At the DFT (r2SCAN) level, Cs3RbAg2P2 [Pm] (remark: doubtful) shows an average high-frequency dielectric constant of 5.964 and a long-wavelength index of refraction (isotropic average) of 2.442.

At the SevenNet-0 (machine-learned potential) level, Sr2Fe2MnCoSi4 [C222] shows a bulk modulus of 58 GPa.

According to DFT (PBEsol), Pb2HgSSe2 [Imm2] has a mean atomic volume of 25.6 Å^3/atom.

As measured, Mg2Ge (Fm-3m) has a band gap of 0.57 eV (optical indirect gap). According to vdW-DF2, Mg2Ge [P-62m] has a calculated band gap of 0.00 eV.

At the revPBE0 level, Be4Mg3Se2Te5 [R3m] shows a mean atomic volume of 25.5 Å^3/atom.

According to MACE-MPA-0 (machine-learned potential), CdGaAsTe [R3m] has a bulk modulus of 43 GPa.

At the BLYP level, SrZnC2O6 [R-3] shows a minimum optical phonon frequency ω_min at the Γ point (imaginary modes negative) of 83.20 cm^-1.

Experiment gives CdO (Fm-3m) a smallest direct gap of 2.29 eV (polycrystal, optical, degenerate n-type, annealed at 1000 C, Burstein-shifted, photocurrent spectroscopy). At the HISS+SOC level, wurtzite CdO [P6_3mc] shows a calculated lowest direct band-gap energy E_dir of 1.866 eV.

According to AM05, VWSi2C4 [P3m1] has a ΔHf of 0.13 eV atom⁻¹.

According to hybrid DFT (HSE06), SnHgZn3S3Te2 [Cm] has a mean atomic volume of 26.2 Å^3/atom.

At the DFT (PBEsol) level, BaCaCdAs2 [Cmc2_1] shows an electron effective mass of 0.32 m0.

As measured, Cs2O (R-3m) has a band gap of 2.0 eV. At the ωB97X level, Cs2O [P4_2/mnm] shows a calculated band gap of 5.09 eV.

As measured, unstrained BaSe3 (BaS3 type, P-421m) has a density of 5.52 g/cm³ (X-ray powder diffraction). As measured, unstrained BaSe3 (P-421m) has a = 7.287, c = 4.252 Å (single crystal, single-crystal X-ray diffraction). According to DFT (r2SCAN), BaSe3 [P-42_1m] (+3.6% uniaxial strain along [100]) has a c of 4.260 Å, a ρ of 5.299 g cm⁻³, a mean nearest-neighbour distance of 2.627 Å, a shortest Se–neighbor distance in the first coordination shell of 2.383 Å, a maximum first-shell Se–neighbour separation r_max of 2.383 Å and an average lateral strain of -1.165 %.

In the lab, SrZnO2 (Pnma) shows a band gap of 3.95 eV (nanostructure, optical absorption edge). According to DD-RSH-CAM, SrZnO2 [R-3m] (at 6 GPa) has a calculated band gap of 5.65 eV.

At the hybrid DFT (HSE06) level, SrMgO2 [I4_1/amd] shows a calculated band gap of 4.91 eV.

According to DFT (PBEsol), B7N4P3 [I-4m2] has a bulk modulus of 254 GPa.